{"formula": "As3CsIn4Se2", "sg": "P-4m2, no. 115", "xc": "r²SCAN+rVV10", "mean atomic volume [A^3/atom]": 30.0}
{"formula": "C2KPr3Te3", "sg": "C222_1, no. 20", "xc": "r²SCAN+rVV10", "mean atomic volume [A^3/atom]": 29.5}
{"formula": "GeNb6O16", "sg": "P-1, no. 2", "xc": "DFT-r2SCAN", "mean atomic volume [A^3/atom]": 12.3}
{"formula": "LiHf2N3", "sg": "C2/m", "xc": "DFT-r2SCAN", "mean atomic volume [A^3/atom]": 11.3}
{"formula": "Hf4O16SbZr3", "sg": "P1, no. 1", "xc": "DFT-r2SCAN", "mean atomic volume [A^3/atom]": 11.6}
{"formula": "BiH2O4Sc", "sg": "Cm, no. 8", "xc": "r²SCAN+D4", "mean atomic volume [A^3/atom]": 12.2}
{"formula": "In3N2Y7", "sg": "Cmmm, no. 65", "xc": "DFT-r2SCAN", "mean atomic volume [A^3/atom]": 23.2}
{"formula": "tin tungstate (SnWO4)", "sg": "P2_1/c, no. 14", "xc": "DFT-HSE06", "mean atomic volume [A^3/atom]": 15.5, "observed": "SnWO4 (Pnna): volume 13.65 Å³/atom (diffraction)"}